Computed values

monoclinic Hf2NbSnS8 (hafnium niobium tin sulfide) in P2/m, monoclinic, ultrathin sheet, 2 layers by HSE06+D3(BJ) → calculated energy gap 0.00 eV
monoclinic intermetallic RuCo2Ni2Al5 in Cm, monoclinic, (11-20)-oriented surface, 4.1 Å film by r2SCAN → total magnetic moment per atom 0.30 μB/atom
tetragonal GdScGe (gadolinium scandium germanide) in I4/mmm, tetragonal, (001)-oriented surface, 15.5 Å film by HSE06 → N(E) within ~0.2 eV of E_F 0.335 states/eV per atom, spin polarization near E_F 40.10 %, maximum local spin moment 7.429 Bohr magnetons
BaCa3Co2Na2N2 in Fmmm by r²SCAN-L (remark: doubtful: it includes the strain energy of another functional's geometry) → mixing enthalpy with respect to P4/mmm Ba2CoNaN and P4/mmm Ca2CoNaN 36.54 meV atom⁻¹
trilayer nickelate La438, point defect Se_Ni (site 2 of 2), 1 in 6 by PBEsol → N(E) within ~0.4 eV of E_F 0.222 states/eV per atom, cell spin magnetic moment 2.219 Bohr magnetons, maximum local spin moment 0.473 Bohr magnetons
MgLaNi2Si2 in P-3m1, (11-20) surface, 4.1 Å film by SevenNet-l3i5 (machine-learned potential) → specific surface energy 1.06 J m⁻²
tetragonal Cd3SnS4 (cadmium tin sulfide) in P4/mmm, tetragonal, point defect P_S (next to 5 Cd and 1 Sn), 1 in 16 by PET-OMAD-S (machine-learned potential) → energy of substitution 1.22 eV
tetragonal MgSO4 (magnesium sulphate) in I-4, tetragonal by HSEsol → calculated energy gap 7.44 eV
tetragonal MnPdP (manganese palladium phosphide) in P4/nmm, tetragonal, (100)-oriented surface, 3.6 Å film by PBEsol+SOC → work function 4.29 eV
Zr3AlC2 MAX phase, point defect Si_C, 1 in 16 by PBEsol → N(E) within ~0.4 eV of E_F 0.324 states/eV per atom
hexagonal SrAuP (strontium gold phosphide) in P-6m2, hexagonal, point defect Ba_Sr (site 1 of 2), 1 in 12 by r2SCAN → N(E) within ~0.4 eV of E_F 0.163 states/eV per atom
hexagonal ordered YTe0.5Se0.5 in P63/mmc, hexagonal, point defect S_Se, 1 in 8 by r2SCAN → N(E) within ~0.4 eV of E_F 0.350 states/eV per atom
orthorhombic NbO2 (niobium dioxide) in Pnma, orthorhombic by LDA → N(E) within ~0.4 eV of E_F 0.557 states/eV per atom
Li2AgAsS4 in I-42m by MACE-MPA-0+D3(BJ) (machine-learned potential) → B_0 37 GPa
tetragonal intermetallic Sc2AgGa in P4/mmm, tetragonal by HSE06 → N(E) within ~0.4 eV of E_F 0.488 states/eV per atom
rhombohedral GaAl2B2As5 in R3m, rhombohedral by rev-vdW-DF2 (remark: doubtful: the gap is so narrow that the bands may be inverted) → m_e* 0.22 mₑ
tetragonal intermetallic Y2AuCu4Ga3 in P-4m2, tetragonal by WC → N(E) within ~0.4 eV of E_F 0.530 states/eV per atom
hexagonal Hf3Ti3Ge2Si in P-62m, hexagonal, (10-10)-oriented surface, 6.0 Å film by PBEsol → specific surface energy 2.46 J m⁻²
cubic intermetallic TiNb3 in Fm-3m, cubic, (110)-oriented surface, 18.4 Å film by PBEsol → specific surface energy 2.18 J m⁻²
Cs4Ca2Cl4I3Br in Amm2 by HSE06 → m_e* 0.35 mₑ
Hf4Pd in I4/mmm, (110) surface, 6.8 Å film by BLYP → work function 3.02 eV
SrRu2Ga5 in C2/m by HSE06 → mean atomic volume 18.6 Å^3/atom
monoclinic Sc3Hf2NbN6 (scandium hafnium niobium nitride) in C2/m, monoclinic, (010)-oriented surface, 14.1 Å film by r2SCAN → work function 2.85 eV
rhombohedral CdSnAsSb in R3m, rhombohedral, point defect Li_Cd, 1 in 7 by HSE06 → energy of substitution 0.18 eV
NiCo2Se4 in C2/m, (010) surface, 7.1 Å film by PBEsol → average nearest-neighbor distance 2.265 Å, slab thickness between the outermost nuclei 5.442 Å, closest atom–atom distance 2.221 Å
tetragonal intermetallic BaY4In5 in P4/mmm, tetragonal by HSE06 (remark: doubtful) → N(E) within ~0.2 eV of E_F 0.439 states/eV per atom
tetragonal intermetallic Nb3W2Mo in P4mm, tetragonal by HSE06 → calculated energy gap 0.00 eV
trigonal AgAlS2 (silver aluminium sulfide) in P3m1, trigonal, point defect Bi_S (4-fold site), 5.56% Bi by PBEsol (remark: doubtful: the moment doesn't fit the electron count, so bands are partly filled on this k-mesh) → calculated widest band gap in the vicinity of the Fermi level 0.361 eV, calculated electronic gap between occupied and empty levels 0.000 eV [observed: undoped AgAlS2 (I-42d): band gap 3.13 eV (single crystal, room-temperature gap)]
tetragonal intermetallic CsSrBi in P4/nmm, tetragonal, (100)-oriented surface, 11.4 Å film by PBEsol → calculated direct band gap 0.829 eV
monoclinic Cd5HgSe6 (cadmium mercury selenide) in Cm, monoclinic, point defect I_Se (site 4 of 6), 1 in 18 by LDA (remark: doubtful: it includes the strain energy of another functional's geometry) → energy of substitution 0.45 eV
FeCoPt4Ni2 in I4/mmm, (100) surface, 9.5 Å film by PBEsol → total magnetic moment per atom 0.95 μB/atom
monoclinic AgP3O8 in C2/m, monoclinic, (110)-oriented surface, 12.3 Å film by mBEEF → E_vac − E_CBM 3.85 eV